Computed values

Crystal	Symmetry	Case	Functional	Result	lab value
VPt₂Te₆	P3̄m1	-	LDA	net spin moment 0.18 μB/atom	-
AlB2-type HfB₂	P6/mmm	uniaxial strain ε = +1% along [11̄00]	PBEsol	cell volume per atom 9.8 Å³/atom	unstrained HfB2 (P6/mmm): volume = 9.90 Å³/atom (diffraction)
Sn₂Ge	Fm3̄m	-	rSCAN	DOS near EF (about ±0.2 eV) 0.405 states/eV per atom; Fermi velocity averaged over the Fermi surface 9.848 10⁵ m/s	-
TiTaNbMo₆	P312	ε_biax = +1.5% in the (0001) plane	PBEsol	DOS near EF (about ±0.2 eV) 0.731 states/eV per atom; E_strained − E_unstrained 5.428 meV per atom; mean in-plane stress σ∥ (positive = tensile) 4.182 GPa	-